formula, space group, system, method, remark, result, measured
LaPd2Ga3, "P6/mmm, hexagonal", -, DFT-PBE, -, volume per atom 18.9 Å^3/atom, volume = 18.29 Å³/atom (diffraction)
Ba2SeS, "P4/mmm, tetragonal", -, DFT-r2SCAN, without LO-TO splitting, highest optical phonon frequency at Γ 151 cm⁻¹, -
Zr3Ti3Hg2, "R32, rhombohedral", -1% biaxial strain in the (10-10) plane, rSCAN, -, DOS within ~0.2 eV of E_F 0.665 states/eV per atom, -
Zn2GeSiN4, "P21, monoclinic", -3% biaxial strain in the (001) plane, DFT-PBEsol, doubtful, hole eff. mass (directional harmonic avg.) 0.769 m0, -
Co2FeAl, "Fm-3m, cubic", -, DFT-PBEsol, -, volume per atom 11.1 Å^3/atom, -
Ir2Pd, "I4/mmm, tetragonal", -3% uniaxial strain along [001], DFT-PBE, -, volume per atom 14.6 Å^3/atom, -
SnCdSeTe, "Pm, monoclinic", on the lattice of SnGeSeTe, DFT (LDA), -, DOS within ~0.2 eV of E_F 0.221 states/eV per atom, -
Sr2HfMnO6, "P4/mmm, tetragonal", at 15 GPa, DFT-PBEsol, not the ground state, total magnetic moment per atom 0.30 μB per atom, -
germanium carbide, "P63mc, hexagonal", on the lattice of SiC, PBE0@PBE, -, calculated lowest direct band-gap energy E_dir 5.569 eV, -
Ni3Fe, "R-3m, rhombohedral", +2% uniaxial strain along [11-20], DFT-PBEsol, -, calculated band-gap energy 0.00 eV, -
half-Heusler LuNiSb, F-43m, -, DFT-r2SCAN, -, volume per atom 20.2 Å^3/atom, volume = 20.04 Å³/atom (diffraction)
MnCd3SeTe3, "Amm2, orthorhombic", at 4 GPa, vdW-DF-cx, -, total magnetic moment per atom 0.62 μB per atom, -